Calculated properties

## SrGe4O9(10-11) (P321)
r²SCAN results
remark: may be polar
γ_surf: 1.2 J/m²

## intermetallic CaNi3Zn2 (P6/mmm)
r2SCAN+rVV10 results
incompressibility: 119 GPa

## gallium telluride Ga2Te3 (Cc)
an optimally tuned hybrid with spin-orbit coupling results
calculated band gap: 1.3 eV
experiment: Ga2Te3 (F-43m): band gap = 1.1 eV (298 K)

## bismuth scandium sulfide Bi3ScS6 (R-3)
r²SCAN results
mean atomic volume: 26 Å³/atom

## Ba2Co(SeO3)3 (P-1)
r2SCAN+U results
incompressibility: 40 GPa

## intermetallic MnNi5 (P4/mmm)
r²SCAN results
E_form: -0.1 eV/atom

## barium oxide BaO2 (Pa-3)
r²SCAN results
remark: without LO-TO splitting
highest phonon wavenumber at q = 0 (without LO–TO splitting): 873 cm-1
experiment: BaO2 (I4/mmm): highest zone-centre phonon = 843 cm⁻¹ (powder, Raman)

## ZnAlSbTe (R3m), temperature: 600, carriers: electrons, doping: 19
r2SCAN's bands with HSE06's correction to the gap (with spin-orbit coupling) results
calculated band gap in the presence of spin-orbit coupling: 1.83 eV

## Sr2P6O17 (P21)
r²SCAN results
optical dielectric constant: 2.51
min ω_opt(Γ): 46 cm-1
maximum zone-center phonon frequency with LO-TO splitting: 1385 cm-1
average frequency ω_avg of the polar lattice vibrations: 127 cm-1

## Ni9O10 (P-1)
r2SCAN+U results
incompressibility: 189 GPa

## potassium tantalum oxide K2Ta15O32 (P-1)
r²SCAN results
E_form: -2.9 eV/atom

## sodium niobium oxide Na3Nb4O12 (P1)
r²SCAN results
incompressibility: 107 GPa

## C49 HfGe2
r2SCAN, from the optical spectrum results
plasma frequency of the Drude term: 3.88 eV

## GeSiS3 (P21/c)
TASK results
calculated TASK lowest direct band gap minus fundamental band gap: 0.00 eV

## β-HgB4O7
HSE06 results
E_form: -2.1 eV/atom

## sodium thallium thorium telluride NaTl3Th2Te6 (C2/m)
HSE06 results
calculated band gap: 1.6 eV

## NbNi5Cu2 (I4/mmm), start: r²SCAN
G0W0@r2SCAN results
inelastic lifetime τ of 2 eV electrons in the G0W0 approximation: 3.7 fs
electron IMFP at 2 eV (G0W0): 1.5 nm
G0W0 hole lifetime at 2 eV: 2.6 fs
inelastic scattering length of holes at 2 eV in the G0W0 approximation: 0.4 nm
electron IMFP at 5 eV (G0W0): 1.3 nm

## GaSCl (Pca21)
r2SCAN+rVV10 results
rigidity modulus: 15 GPa
Young's modulus: 37 GPa

## In2BiSb (I-42d)
r2SCAN+rVV10 results
E_form: -0.1 eV/atom

## SmB3O6 (C2/c)
HSE06 results
remark: without LO-TO splitting
highest phonon wavenumber at q = 0 (without LO–TO splitting): 1457 cm-1

## ZnSb2O6 (P42/mnm)
r²SCAN results
theoretical density: 6.58 g/cc
E_hull (compound itself excluded from the hull): -117 meV per atom
atomization energy per atom: 4.19 eV/atom
experiment: density = 6.64 g/cm³ (ordonezite)

## K3SbS4 (I-43m)
r2SCAN+rVV10 results
theoretical density: 2.72 g/cc
E_hull (compound itself excluded from the hull): 6 meV per atom
atomization energy per atom: 3.31 eV/atom

## BaLa2Sc2O7 (P42/mnm)
r²SCAN results
mean atomic volume: 15 Å³/atom

## intermetallic CaAg4Al (Cmmm)
r²SCAN results
E_form: -0.2 eV/atom